| compound | space group | case | functional | remark | result | lab value |
|---|---|---|---|---|---|---|
| Rh4Bi3PS4 | R3, rhombohedral | - | HSE06 hybrid DFT | - | atomic volume 18.3 A^3/atom | - |
| SrCuRhSb2 | P4/nmm, tetragonal | - | WC | - | average DOS within approximately ±0.2 eV of the Fermi level 0.452 states/eV per atom | - |
| Ba4Bi2O(100) | I4mm, tetragonal | 10.4 Å thin film | GGA-PBEsol | - | surface energy σ 0.54 J m⁻² | - |
| Hf3CuGa3 | C2/m, monoclinic | Ta-on-Hf substitution (Ta_Hf) (9-fold site), 1/18 substitution | r2SCAN meta-GGA | - | cell parameter a 9.981 Å; cell parameter along the b axis 3.944 Å; lattice parameter c 13.01 Å; average nearest-neighbor distance at the 9-coordinate dopant site 2.836 Å; atomic volume change ΔΩ/Ω0 -0.650 % | - |
| Ga5Al2PAs6 | I-4m2, tetragonal | Te-on-As substitution (Te_As) (site 2 of 3), 1/12 substitution | r2SCAN meta-GGA | doubtful | substitution energy 1.46 eV | - |
| Sc3SiN | - | thin (100)-oriented layer, ~9 Å thick, indexed on the ordered crystal's axes, outermost Sc replaced by Ga | HSE03+SOC | - | computed VBM–CBM gap 0.00 eV | - |
| YAlC | Cmcm | Ge substituting for Al, 1 in 12 | GGA-PBEsol | - | average DOS within approximately ±0.4 eV of the Fermi level 0.205 states/eV per atom | - |
| TaNbAu2 | Cmm2 | (010) surface, 6.3 Å film | MS-B86bl | - | average DOS within approximately ±0.2 eV of the Fermi level 0.736 states/eV per atom | - |
| TiRuO3(110) | P2_1/m, monoclinic | 10.8 Å thin film | rev-vdW-DF2 | - | VBM depth below vacuum 5.09 eV | - |
| NbV2 | P6_3/mmc, hexagonal | - | LDA (VWN) | - | average DOS within approximately ±0.4 eV of the Fermi level 1.049 states/eV per atom | - |
| Pd6InSb | P4/mmm, tetragonal | neutral Pd vacancy (V_Pd) (site 2 of 2), relative to the pure elements, supercell of 32 atoms | GGA-PBEsol | - | formation energy 1.28 eV | - |
| SnSi3 | P1, triclinic | neutral Si vacancy (V_Si) (site 5 of 6), supercell size: 32 atoms | r2SCAN meta-GGA | - | average outward breathing displacement of the defect's nearest neighbours -0.602 Å; largest displacement magnitude among host-lattice atoms 2.249 Å | - |
| Al4NP3 | R3m, rhombohedral | Sb-on-P substitution (Sb_P) (site 3 of 3), 1/12 substitution | PBEsol+D3(BJ) | doubtful: it includes the strain energy of another functional's geometry | substitution energy 2.10 eV | - |
| Sc2SnS4 | P4/mmm, tetragonal | N-on-S substitution (N_S) (next to 4 Sc and 2 Sn), dopant: N, 6.25% | optB88-vdW | - | average DOS within approximately ±0.4 eV of the Fermi level 0.288 states/eV per atom | - |
| TaWS3Se | Pm | sheet, 1 layer | vdW-DF2 | doubtful | electron work function 5.87 eV | - |
| CdZn2Te3(100) | Cmc2_1, orthorhombic | 6.6 Å thin film | GGA-PBEsol | - | surface energy σ 0.29 J m⁻² | - |
| RbKCd2As2 | P4mm, tetragonal | Ba-on-Rb substitution (Ba_Rb), 1/4 substitution | r2SCAN meta-GGA | - | computed maximum gap around the Fermi energy 0.496 eV; computed HOMO-LUMO gap 0.000 eV | - |
| Sr3PdSn3Bi2(10-10) | P-62m, hexagonal | 7.1 Å thin film | r2SCAN meta-GGA | - | average nearest-neighbor distance 3.020 Å; vertical distance between the film's topmost and bottommost nuclei 5.333 Å; shortest interatomic contact 2.929 Å | - |
| InSnI3 | C2/m | (110) surface, 4.3 Å film | HSE06 hybrid DFT | - | E_vac − E_CBM 3.07 eV | - |
| Cd2HgS3 | Cm, monoclinic | neutral S vacancy (V_S) (site 4 of 6), supercell size: 36 atoms | GGA-PBEsol | - | average outward breathing displacement of the defect's nearest neighbours -0.292 Å; largest displacement magnitude among host-lattice atoms 0.757 Å | - |
| CaPtZnAl2(100) | I4mm, tetragonal | 10.3 Å thin film | DFT-LDA | - | electron work function 3.77 eV | - |
| TiIrAu | C2/m | (100) surface, 17.4 Å film | r2SCAN meta-GGA | - | surface energy σ 1.97 J m⁻² | - |
| RbLiWO4(100) | I-4, tetragonal | 11.5 Å thin film | r2SCAN+D3(BJ) | - | surface energy σ 0.41 J m⁻² | - |
| Zr2TiPdTe8 | - | neutral antisite Ti on the Zr sublattice (Ti_Zr) (site 2 of 2) in a sheet, supercell size: 36 atoms | r2SCAN meta-GGA | - | separation of the outermost nuclei along the surface normal 3.594 Å; average outward breathing displacement of the defect's nearest neighbours -0.124 Å; largest displacement magnitude among host-lattice atoms 0.300 Å | - |
| In4AlP2Sb3 | C2 | (100) surface, 4.9 Å film | r2SCAN meta-GGA | - | surface energy σ 0.77 J m⁻² | - |
| ZrW2 | P6_3/mmc, hexagonal | - | HSE06 hybrid DFT | - | atomic volume 18.4 A^3/atom | ZrW2 (Fd-3m): volume 18.40 Å³/atom (diffraction) |
| Y6As3TeS2 | C2/m | neutral S vacancy, 36-atom cell | DFT-LDA | - | average DOS within approximately ±0.4 eV of the Fermi level 0.357 states/eV per atom | - |
| SrMg2Y(110) | P4/mmm, tetragonal | 8.4 Å thin film | r2SCAN meta-GGA | - | average nearest-neighbor distance 3.296 Å; vertical distance between the film's topmost and bottommost nuclei 6.362 Å; shortest interatomic contact 3.177 Å | - |
| RuPdGaAl | F-43m | Sn substituting for Ga, 1 in 8 | OFR2 | - | average DOS within approximately ±0.4 eV of the Fermi level 0.412 states/eV per atom | - |
| CdMg2S2Se | Cm, monoclinic | - | GLLB-SC | - | hole effective mass mh* harmonically averaged over directions 0.516 mₑ | - |
| Pd12AuIn3 | P4/mmm, tetragonal | Zn-on-In substitution (Zn_In) (site 2 of 2), 1/6 substitution | GGA-PBEsol | - | average DOS within approximately ±0.4 eV of the Fermi level 0.825 states/eV per atom | - |
| Mg3NiIn3Ge2 | P-62m, hexagonal | - | GGA-PBEsol | without LO-TO splitting | maximum zone-center phonon frequency (no LO-TO splitting) 209 1/cm | - |